Calculated properties

## chalcopyrite copper gallium sulfide, (110) slab, 7.5 Å film
GGA-PBEsol results
specific surface energy: 0.53 J/m^2

## Se6 Ti1 Zr2 (C2/m, #12)
r²SCAN+D3(BJ) results
lattice parameter a: 13.83 angstrom
length of lattice vector b: 3.711 angstrom
c: 8.864 angstrom

## Mo1 Se4 W1 (P-6m2, #187)
PBE+D3(BJ) results
VRH shear modulus G: 43.52 GPa
polycrystalline Young's modulus (Hill): 104.0 GPa
elastic stiffness coefficient c11: 193.2 GPa
elastic stiffness coefficient c12: 39.21 GPa
elastic stiffness coefficient c13: 13.44 GPa
elastic stiffness coefficient c33: 67.13 GPa

## Au2 S4 W1 (P-42m, #111), 2D form, 2 layers
PBE+D3(BJ) results
cleavage energy: 0.38 J/m^2

## Be3ZnO4 (Amm2), neutral Be-on-Zn antisite, 32-atom cell, from the pure elements
PET-OMat-S (machine-learned potential) results
formation energy E_f: -2.99 eV

## Al1 As2 Ga2 Sb1 (P3m1, #156), (11-20) slab, 8.2 Å film
HSE06 results
VBM depth below vacuum: 5.29 eV

## Al4Sb3As (P-43m)
GGA-PBE results
lattice parameter a: 6.107 angstrom

## B20 ruthenium monosilicide
r²SCAN results
calculated largest gap near EF: 0.304 eV
calculated energy gap between occupied and unoccupied states: 0.304 eV
experiment: band gap 0.26 eV (electrical transport)